{"formula": "cubic ordered Ti0.5Zr0.5Mo2", "sg": "F-43m", "xc": "HSE", "volume [Å³ per atom]": 17.3}
{"formula": "La2SbS", "sg": "C2/m", "xc": "MACE-MPA-0 (machine-learned potential)", "highest zone-centre vibration of the computed cell [cm⁻¹]": 183.4}
{"formula": "tetragonal ZnO", "sg": "I4/m", "xc": "HSE", "calculated smallest direct gap [eV]": 2.793, "measured": "ZnO (wurtzite, P63mc): band gap = 3.2 eV"}
{"formula": "orthorhombic HfTi2O", "sg": "Cmmm", "xc": "HSE", "density of states within about 0.2 eV of the Fermi level [states/eV per atom]": 0.330, "mean Fermi velocity [10⁵ m/s]": 4.899}
{"formula": "monoclinic TiZr2S2Se4", "sg": "C2/m", "xc": "LDA", "density of states within about 0.4 eV of the Fermi level [states/eV per atom]": 0.218}
{"formula": "cubic MgTaRu2", "sg": "Fm-3m", "xc": "WC", "density of states within about 0.2 eV of the Fermi level [states/eV per atom]": 0.750, "mean Fermi velocity [10⁵ m/s]": 4.100}
{"formula": "cubic ScNi4Sb", "sg": "F-43m", "xc": "HSE", "calculated band gap [eV]": 0.00}
{"formula": "monoclinic Sr2MgTeO6", "sg": "C2/m", "case": "at the lattice parameters of Sr2PdTeO6", "xc": "HSE", "calculated band gap [eV]": 3.67}
{"formula": "cubic TeF6", "sg": "Im-3m", "case": "at a pressure of 8 GPa", "xc": "r2SCAN+D3(BJ)", "lowest optical phonon at the zone centre (negative if imaginary) [cm⁻¹]": -127.3}
{"formula": "Mg2HfTiN4", "sg": "P2/m", "xc": "HSE", "calculated band gap [eV]": 1.61}
{"formula": "TiSiC2", "sg": "R3m", "case": "+1% biaxial strain in the (0001) plane", "xc": "r²SCAN", "volume [Å³ per atom]": 11.9}
{"formula": "orthorhombic Au3Pd", "sg": "Pmm2", "xc": "MS-PBEl", "calculated band gap [eV]": 0.00}
{"formula": "L12 Pd3Sn", "sg": "Pm-3m", "xc": "LDA", "volume [Å³ per atom]": 15.3, "measured": "volume = 15.61 Å³/atom (diffraction)"}
{"formula": "orthorhombic CsCuCdS2", "sg": "Cmme", "xc": "AK13", "mean electronic relative permittivity": 3.951, "long-wavelength refractive index (mean over directions)": 1.988}
{"formula": "monoclinic CoSiP2", "sg": "C2", "xc": "GGA-PBEsol", "density of states within about 0.4 eV of the Fermi level [states/eV per atom]": 0.493, "highest zone-centre vibration of the computed cell [cm⁻¹]": 523.6}
{"formula": "tetragonal Be2TeO", "sg": "P-4m2", "xc": "LDA", "calculated band gap [eV]": 0.00}
{"formula": "cubic VMo3", "sg": "Fm-3m", "case": "at the lattice parameters of VCr3", "xc": "r²SCAN", "mean distance to the nearest neighbour [Å]": 2.473, "mean distance from the Mo site to its 8 nearest neighbours [Å]": 2.473}
{"formula": "tetragonal PtPdNi2Si2", "sg": "P4mm", "case": "+1.6% [001] uniaxial strain", "xc": "OFR2", "density of states within about 0.2 eV of the Fermi level [states/eV per atom]": 0.170, "energy relative to the unstrained cell [meV/atom]": 2.466, "uniaxial stress, positive in tension [GPa]": 4.041}
{"formula": "cubic CuPd2Sn", "sg": "Fm-3m", "xc": "r²SCAN", "density [g/cm³]": 10.66, "mean distance to the nearest neighbour [Å]": 2.714, "lattice constant a [Å]": 6.267, "mean distance from the Cu site to its 8 nearest neighbours [Å]": 2.714, "measured": "CuPd2Sn (cabriite): density = 10.7 g/cm³"}
{"formula": "orthorhombic Fr2Cs2CuBr3", "sg": "Cmmm", "xc": "BLYP+SOC", "calculated band gap [eV]": 2.16}
{"formula": "Heusler ZrPd2Al", "sg": "Fm-3m", "xc": "HSE", "calculated band gap [eV]": 0.00, "measured": "band gap = 0 eV (Heusler, a metal, no gap)"}
{"formula": "orthorhombic ordered Ta0.5Nb0.5RhPtZn", "sg": "C222", "xc": "SevenNet-l3i5 (machine-learned potential)", "lowest optical phonon at the zone centre (negative if imaginary) [cm⁻¹]": 51.73}
{"formula": "tetragonal Ga3BP4", "sg": "P-4m2", "case": "+2.25% (001) biaxial strain, out-of-plane dimension fixed", "xc": "LDA", "energy relative to the unstrained cell [meV/atom]": 12.32, "mean in-plane stress, positive in tension [GPa]": 4.830}
{"formula": "Si4CGe3", "sg": "Amm2", "xc": "GGA-PBEsol", "volume [Å³ per atom]": 18.3}
{"formula": "tetragonal ordered MgSe0.4Te0.6", "sg": "I-4m2", "xc": "GGA-PBEsol", "shear modulus (Hill average) [GPa]": 12.49, "Young's modulus (Hill average) [GPa]": 33.95, "elastic constant C11 [GPa]": 61.73, "elastic constant C12 [GPa]": 25.61, "elastic constant C13 [GPa]": 35.46}
{"formula": "SrLaCdIn", "sg": "F-43m", "xc": "r2SCAN+SOC", "density of states within about 0.2 eV of the Fermi level [states/eV per atom]": 0.549, "mean Fermi velocity [10⁵ m/s]": 3.958}
{"formula": "orthorhombic Ca4SeSF4", "sg": "Cmmm", "xc": "PET-MAD-S 1.6+D3(BJ) (machine-learned potential)", "transverse speed of sound in a polycrystal [km/s]": 2.934, "elastic Debye temperature [K]": 380.7}
{"formula": "cubic TiNi4Ga", "sg": "F-43m", "xc": "PET-OMat-S (machine-learned potential)", "bulk modulus [GPa]": 178}
{"formula": "tetragonal Sr2Ag", "sg": "I4/mmm", "case": "at the lattice parameters of Ba2Ag", "xc": "WC", "mean Fermi velocity [10⁵ m/s]": 3.978}
{"formula": "tetragonal Ac2SeSCl2", "sg": "P-4m2", "xc": "r²SCAN", "highest zone-centre vibration of the computed cell [cm⁻¹]": 237.6, "energy of mixing from AcSCl and AcSeCl in the F-43m structure [meV/atom]": 3.061}
{"formula": "GaAl5P3As3", "sg": "Pmm2", "xc": "PET-OMAD-S (machine-learned potential)", "bulk modulus [GPa]": 74}
{"formula": "w-BN", "case": "+3.38% shear, axes [1-100] and [11-20]", "xc": "GGA-PBEsol", "calculated band gap [eV]": 4.82, "measured": "unstrained BN (hexagonal, P63/mmc): band gap = 5.8 eV (298 K)"}